First-principles data

Compound, Space group, System, Functional, Remark, Result, experiment
MgV2O4, I41/amd, "Pb substituting for V, 1 in 8", r2SCAN meta-GGA, -, lattice parameter a 6.024 Å; lattice constant c 8.604 Å; ⟨d⟩ from the doped site to its 6 NNs 2.380 Å; lattice volume change on a per-atom basis 6.095 %, -
niobium disulfide, "P-6m2, no. 187", "two-dimensional (2D) nanosheet, thickness of 2 layers", DFT-LDA, -, cleavage energy 0.3 J m⁻², -
LaSc₅Zn₄, "P4/mmm, no. 123", -, GGA-PBEsol, -, D(E) averaged from about 0.2 eV below to about 0.2 eV above E_F 1.065 states/eV per atom; Voigt–Reuss–Hill shear modulus 38.63 GPa; VRH Young's modulus 96.65 GPa; second-order elastic constant C11 104.5 GPa; second-order elastic constant C12 47.45 GPa; second-order elastic constant C13 50.07 GPa, -
Sr4AsPClBr, P2/m, -, GGA-PBEsol, -, "Voigt–Reuss–Hill shear modulus 19.71 GPa; VRH Young's modulus 49.08 GPa; frequency of the highest optical mode at Γ in the computed cell 240.9 cm⁻¹; energy of mixing ΔE_mix (reference states: Sr₄P₂ClBr and Sr₄As₂ClBr, both in space group P2/m) -0.579 meV/atom; Poisson's ratio (Voigt–Reuss–Hill average) 0.245; v_L (polycrystal) 3.874 km s⁻¹", -
Sn₄As₃S, "Cmmm, no. 65", -, AM05, doubtful: the cell's symmetry or starting geometry may have kept it from a lower structure, D(E) averaged from about 0.4 eV below to about 0.4 eV above E_F 0.427 states/eV per atom, -
BaIn₄Sb₂ (010) surface, "C2/m, no. 12", 7.6 Å thick, GGA-PBEsol, -, D(E) averaged from about 0.2 eV below to about 0.2 eV above E_F 0.401 states/eV per atom, -
Cs₂AlH₃F₂, "Amm2, no. 38", -, GGA-PBEsol, -, volume 20 Å^3/atom, -
Bi3SbS2Se4, Pm, -, r²SCAN+D3(BJ), -, "hole effective mass m_h* harmonically averaged over directions 0.569 m₀; Voigt–Reuss–Hill shear modulus 19.77 GPa; VRH Young's modulus 49.25 GPa; energy of mixing ΔE_mix (reference states: Sb₂SSe₂ and Bi₂SSe₂, both in space group R3m) 2.039 meV/atom; Poisson's ratio (Voigt–Reuss–Hill average) 0.246", -
Sc6Rh5Ge, Immm, "(001) surface, 6.8 Å film", HSE03, -, calculated band gap 0.0 eV, -
PtGeS, Pca21, -, MACE-MPA-0 (machine-learned potential), -, ΔE_f -0.6 eV/atom, -
Au₈Cu (001) surface, "I4/mmm, no. 139", 3.9 Å thick, r²SCAN+D3(BJ), doubtful, D(E) averaged from about 0.2 eV below to about 0.2 eV above E_F 0.310 states/eV per atom, -
lanthanum iodide, "Cmcm, no. 63", -, r²SCAN+D4, -, calculated band gap 2.3 eV, band gap 3.3 eV
LaPbSbO₆, "P312, no. 149", -, HSE06 hybrid DFT, -, calculated band gap 3.8 eV, -
ordered Ge₀.₅Si₃.₅C, "R3m, no. 160", "neutral C self-interstitial, 30-atom host supercell, chemical potentials taken from the elemental phases", TM, doubtful: it includes the strain energy of another functional's geometry, E_form 1.8 eV, -
IGZO, "R3m, no. 160", "neutral interstitial N atom, 28-atom host supercell, chemical potentials taken from the elemental phases", MACE-MPA-0 (machine-learned potential), -, E_form 3.9 eV, -
NbZnGa (100) surface, "P4/nmm, no. 129", 9.2 Å thick, r2SCAN meta-GGA, -, WF 4.4 eV, -